DFT results

TaCl5 (space group C2/m) by PBEsol → formation energy -1.41 eV/atom; vs lab value: formation enthalpy = -858 kJ/mol, or -1.48 eV/atom (monoclinic)
Ba(N<sub>3</sub>)<sub>2</sub> (space group P2<sub>1</sub>/m) by r2SCAN+D3 → formation energy -0.28 eV/atom; vs lab value: formation enthalpy = -5.3 kcal/mol
HoB2 (space group P6/mmm) by PBEsol → formation energy -0.66 eV/atom
zero-dimensional perovskite Cs<sub>4</sub>PbBr<sub>6</sub> by r2SCAN+D3 → formation energy -1.81 eV/atom
Nb5Ga3 (space group I4/mcm) by PBE → formation energy -0.34 eV/atom; vs lab value: formation enthalpy = -212 kJ/mol (give or take 0.018, by direct synthesis calorimetry)
CoSb<sub>3</sub> (space group Im-3) by revPBE+D3 → formation energy -0.21 eV/atom; vs lab value: formation enthalpy = -15 kcal/mol (298 K)
alpha-GeSe (space group Pnma) by rVV10 → formation energy -0.26 eV/atom; vs lab value: formation enthalpy = -50.3 kJ/mol (298.15 K)
tetragonal CsO<sub>2</sub> (space group I4/mmm) by rev-vdW-DF2 → formation energy -1.00 eV/atom; vs lab value: formation enthalpy = -289.5 kJ/mol (single crystal, 298 K)